First-principles data

tetragonal Cs2CuAlCl6 (space group I-42m) | HSE06 | calculated Eg^dir 4.61 eV
tetragonal Li3MnFe2F12 (space group I41md), transition: Néel | r2SCAN+U fit to orders, Monte Carlo | T_N (fit to magnetic configurations) 92 K
high-temperature monoclinic BiPO4 | r²SCAN | mean Li half-cell voltage on discharge to 1.5 V 2.72 V | lithium storage capacity with a lower cutoff voltage of 1.5 V 265 mAh/g | volume change on Li uptake down to 1.5 V 39 %
orthorhombic Ba2LuO3F (space group Pnma) | HSEsol | total magnetic moment per atom 0.0 Bohr magnetons per atom
orthorhombic V2BeB (space group Amm2) | r²SCAN | total magnetic moment per atom 0.0 Bohr magnetons per atom
tetragonal CsKZnTe2 (space group I4mm), start: HSE06 | derived from G0W0 from HSE06 | G0W0 correction to the HSE06 band gap 1.17 eV
triclinic NaLu2OF5 (space group P1) | r²SCAN | total magnetic moment per atom 0.0 Bohr magnetons per atom
monoclinic Ni5V2O10 (space group C2/m) | r2SCAN+rVV10 | density ρ 5.58 g/cc | cohesive energy of the solid 5.34 eV/atom
RbAs (space group P212121) | HSEsol | total magnetic moment per atom 0.0 Bohr magnetons per atom
alpha-BiB3O6 (space group C2) | HSE06 | calculated Eg^dir 5.89 eV
rhombohedral CrF3 (space group R-3c) | r2SCAN+U | shear modulus G 46.8 GPa | Young's modulus E 103 GPa
trigonal B2O3 (space group P3121) | r2SCAN+rVV10 | calculated band-gap energy 7.1 eV; vs experiment: B2O3 (α, hexagonal, P3121): band gap 9.0 eV
MoSbCl8 (space group Immm) | r2SCAN+U+rVV10 | density ρ 3.24 g/cc
orthorhombic K2HfIrO6 (space group Fmmm) | r²SCAN | volume 14 Å³ per atom
CoRuF6 (space group R-3) | r²SCAN | ΔEf -2.1 eV/atom
trigonal LaCrTeO6 (space group P-31c) | a learned potential, at 300 K with vibrations, on a structure that the potential relaxed and DFT didn't | volume at 300 K from a machine-learned potential including vibrational effects 13.30 Å³ per atom
tetragonal La6MgInC2 (space group P4/mmm) | r2SCAN+rVV10 | maximum local magnetic moment 0.13 Bohr magnetons | magnetization 0.03 T | magnitude of the spin polarization at the Fermi level 12 % | energy of the lowest non-ferromagnetic order relative to the ferromagnetic state 8.9 meV per magnetic atom
tetragonal Na2Ti2Sb2O (space group I4/mmm) | r²SCAN | volume 20 Å³ per atom; vs experiment: volume 20.40 Å³/atom (diffraction)
tetragonal Pb2Hg4CdF10 (space group I4/mmm), gap: HSE06, wavelength: 589, thickness: 500 | r²SCAN | calculated Kane energy at the minimum direct band gap 2.28 eV
trigonal KTaF6 (space group P312) | r2SCAN0 | ΔEf -3.6 eV/atom
trigonal LiCeCuP2 (space group P3m1) | r²SCAN | total magnetic moment per atom 0.0 Bohr magnetons per atom
rhombohedral Ho2S3 (space group R-3) | r²SCAN (remark: 4f moments left out) | total magnetic moment per atom 0.0 Bohr magnetons per atom
rhombohedral Ca2ZrCu4 (space group R-3m) | r²SCAN | E_hull (compound itself excluded from the hull) 27 meV/atom | DOS at the Fermi level 0.62 per eV per atom
orthorhombic Sn (space group Cmcm) | PBE | ΔEf 0.1 eV/atom; vs experiment: Sn (gray, Fd-3m): formation enthalpy -0.5 kcal/mol, or -0.0217 eV/atom (298 K)
tetragonal NbCoB (space group I4/mmm) | r²SCAN | density ρ 8.11 g/cc | E_hull (compound itself excluded from the hull) 113 meV/atom | cohesive energy of the solid 6.24 eV/atom | DOS at the Fermi level 0.50 per eV per atom
rhombohedral LiScTi3O8 (space group R3m) | r²SCAN | density ρ 3.50 g/cc | E_hull (compound itself excluded from the hull) 107 meV/atom | cohesive energy of the solid 6.48 eV/atom
orthorhombic SbCl2F (space group Ama2) | r2SCAN+D4 | volume 26 Å³ per atom
hexagonal Cr3Re2C3 (space group P-6m2) | r²SCAN | volume 10 Å³ per atom
cubic BaTaO3 (space group Pm-3m), neutral missing O atom (v_O) | r²SCAN | E_vac (most electronegative element) 6.89 eV | total magnetic moment change ΔM upon vacancy formation 0.00 Bohr magnetons
tetragonal BeB2Se4 (space group I-4) | r²SCAN | density ρ 4.82 g/cc | cohesive energy of the solid 4.12 eV/atom
half-Heusler HfPtSn | r²SCAN | ΔEf -1.1 eV/atom
FrAcSeBr2 (space group Pnma) | r2SCAN+rVV10 | calculated band-gap energy 3.1 eV